DFT results

[PBEsol] Mg3VO4 (space group P2/c), -3.6% biaxial strain in the (100) plane, other dimensions held (remark: without LO-TO splitting): maximum zone-center phonon frequency (no LO-TO splitting) = 634 cm^-1
[PBEsol] Ag2F6KRh (space group #148), fixed RbAg2RhF6 cell (remark: without LO-TO splitting): maximum zone-center phonon frequency (no LO-TO splitting) = 484 cm^-1
[PET-OMat-S (machine-learned potential)] SSe2Sn5Te2 (space group #160) (remark: without LO-TO splitting): maximum zone-center phonon frequency (no LO-TO splitting) = 195 cm^-1
[r²SCAN] CdSe3TeZn3 (space group #160), fixed MgZn3Se3Te cell (remark: without LO-TO splitting): maximum zone-center phonon frequency (no LO-TO splitting) = 240 cm^-1
[r2SCAN+D3(BJ)-ATM] BiCs2F5O (space group #107) (remark: without LO-TO splitting): maximum zone-center phonon frequency (no LO-TO splitting) = 687 cm^-1
[PBEsol] SSe4Sn2Te3Ti2 (space group #1), [010]–[001] shear strain: +2.4% (remark: without LO-TO splitting): maximum zone-center phonon frequency (no LO-TO splitting) = 408 cm^-1
[HSE06] AlAs4Ga2Y (space group #121) (remark: without LO-TO splitting): maximum zone-center phonon frequency (no LO-TO splitting) = 340 cm^-1
[r²SCAN] CoCu7 (space group #225), fixed Rh7Co cell (remark: without LO-TO splitting): maximum zone-center phonon frequency (no LO-TO splitting) = 179 cm^-1
[PBEsol] Cl2CsIn (space group #166), fixed CsInBr2 cell (remark: without LO-TO splitting): maximum zone-center phonon frequency (no LO-TO splitting) = 120 cm^-1
[r²SCAN] TeN2 (space group Fd-3m) (remark: doubtful; without LO-TO splitting): maximum zone-center phonon frequency (no LO-TO splitting) = 1164 cm^-1
[rigid-ion Morse (force field)] NiAs-type BaO (space group #194), -3% equibiaxial strain in (11-20) (remark: without LO-TO splitting): maximum zone-center phonon frequency (no LO-TO splitting) = 488 cm^-1 [experimental value: unstrained BaO (Fm-3m): highest zone-centre phonon = 146 cm⁻¹ (infrared TO mode)]
[r²SCAN] AuLaSn (space group #216) (remark: without LO-TO splitting): maximum zone-center phonon frequency (no LO-TO splitting) = 136 cm^-1
[PBEsol] BaP2Rh2 (space group #139) (remark: without LO-TO splitting): maximum zone-center phonon frequency (no LO-TO splitting) = 384 cm^-1
[PBEsol] CsH2NaPd (space group #107), -1.5% equibiaxial strain in (001) (remark: without LO-TO splitting): maximum zone-center phonon frequency (no LO-TO splitting) = 1767 cm^-1
[PET-OMat-S (machine-learned potential)] Co2Ge2Zr (space group #139) (remark: without LO-TO splitting): maximum zone-center phonon frequency (no LO-TO splitting) = 323 cm^-1
[MACE-MPA-0 (machine-learned potential)] MoSi4TiZr2 (space group #6) (remark: without LO-TO splitting): maximum zone-center phonon frequency (no LO-TO splitting) = 378 cm^-1
[PET-OMat-S (machine-learned potential)] wurtzite InSb (space group P63mc) (remark: without LO-TO splitting): maximum zone-center phonon frequency (no LO-TO splitting) = 163 cm^-1 [experimental value: InSb (zinc blende, F-43m): highest zone-centre phonon = 180 cm⁻¹ (Raman spectroscopy)]
[PBEsol] V2ZnZr3 (space group #123), fixed Zr3Ti2Zn cell (remark: without LO-TO splitting): maximum zone-center phonon frequency (no LO-TO splitting) = 240 cm^-1
[PET-MAD-S 1.6+D3(BJ) (machine-learned potential)] chalcopyrite As2CdGe (space group #122), at 2 GPa (remark: without LO-TO splitting): maximum zone-center phonon frequency (no LO-TO splitting) = 277 cm^-1 [experimental value: As2CdGe (I-42d) at ambient pressure: highest zone-centre phonon = 273.7 cm⁻¹ (room-temperature micro-Raman)]
[MACE-MPA-0+D3(BJ) (machine-learned potential)] Hf2ZrS3Se3 (space group P3m1) (remark: without LO-TO splitting): maximum zone-center phonon frequency (no LO-TO splitting) = 317 cm^-1
[PBEsol] Ge3SiO8 (space group Cmmm) (remark: without LO-TO splitting): maximum zone-center phonon frequency (no LO-TO splitting) = 845 cm^-1
[PBEsol] AcHNaSb (space group #187), uniaxial strain ε = +1% along [0001] (remark: without LO-TO splitting): maximum zone-center phonon frequency (no LO-TO splitting) = 844 cm^-1
[PBEsol] AsO6SbSc2 (space group #160) (remark: without LO-TO splitting): maximum zone-center phonon frequency (no LO-TO splitting) = 744 cm^-1
[BEEF-vdW] Rb2MgCdAs2 (space group P-4m2) (remark: without LO-TO splitting): maximum zone-center phonon frequency (no LO-TO splitting) = 237 cm^-1
[HSE06] MgTaCu2 (space group P4/mmm), on the lattice of MgTaRu2 (remark: without LO-TO splitting): maximum zone-center phonon frequency (no LO-TO splitting) = 282 cm^-1
[PBEsol] B3InP3Sb (space group #156) (remark: without LO-TO splitting): maximum zone-center phonon frequency (no LO-TO splitting) = 737 cm^-1
[HSE06] NY2 (space group #166), fixed In2N cell (remark: without LO-TO splitting): maximum zone-center phonon frequency (no LO-TO splitting) = 458 cm^-1
[r²SCAN] YAgTe2 (space group P3m1) (remark: without LO-TO splitting): maximum zone-center phonon frequency (no LO-TO splitting) = 174 cm^-1
[r2SCAN+D4] Cs2I4Te (space group #139) (remark: without LO-TO splitting): maximum zone-center phonon frequency (no LO-TO splitting) = 126 cm^-1
[MACE-MPA-0 (machine-learned potential)] W2IrCu (space group I4/mmm) (remark: without LO-TO splitting): maximum zone-center phonon frequency (no LO-TO splitting) = 200 cm^-1
[PET-OMAD-S (machine-learned potential)] Si2V3W (space group #42) (remark: without LO-TO splitting): maximum zone-center phonon frequency (no LO-TO splitting) = 521 cm^-1
[PET-MAD-S 1.6 (machine-learned potential)] BiFTe (space group #186), +1% equibiaxial strain in (0001) (remark: without LO-TO splitting): maximum zone-center phonon frequency (no LO-TO splitting) = 209 cm^-1